First-principles data

AlZn₂AgTe₄ (space group I4̄2m, #121) by r²SCAN+rVV10 => average volume per atom 29 Å^3/atom
W₃Si₂O₁₃ (space group P1, #1) by r²SCAN+U => average volume per atom 14 Å^3/atom
Mg₃SiB₂O₁₂C₂ (space group R3̄, #148) by r²SCAN+rVV10 => average volume per atom 9 Å^3/atom
pyroxmangite (MnSiO₃) (space group P1̄, #2) by r²SCAN+U => average volume per atom 12 Å^3/atom; vs experiment: volume = 11.60 Å³/atom (diffraction)
HfTiBe2Si2 (space group P-3m1) by r2SCAN => average volume per atom 13 Å^3/atom
Al₂Ga₂Mn (space group Pn3̄m, #224) by r2SCAN => average volume per atom 17 Å^3/atom
Ga₄In₂Li (space group Fmmm, #69) by r2SCAN => average volume per atom 21 Å^3/atom
NiCoZr₂GeSb (space group R3m, #160) by r2SCAN => average volume per atom 18 Å^3/atom
MnCdBi₂O₆ (space group R3, #146) by r²SCAN+U => average volume per atom 13 Å^3/atom
Rb8YBi7O16 (space group P2), no spin by r2SCAN => average volume per atom 21 Å^3/atom
W₂HfO₈ (space group P3̄m1, #164) by HSE06 => average volume per atom 18 Å^3/atom
CuPt-ordered In2AsP (space group R3m) by r²SCAN+rVV10 => average volume per atom 27 Å^3/atom
Ba3TeO6 (space group Cc) by r2SCAN => average volume per atom 17 Å^3/atom
BiSc₃Sb₂ (space group Cmcm, #63) by r2SCAN => average volume per atom 27 Å^3/atom
Se₅S (space group C2, #5) by r²SCAN+D4 => average volume per atom 27 Å^3/atom
Zr5O2 (space group C2/c) by r2SCAN => average volume per atom 17 Å^3/atom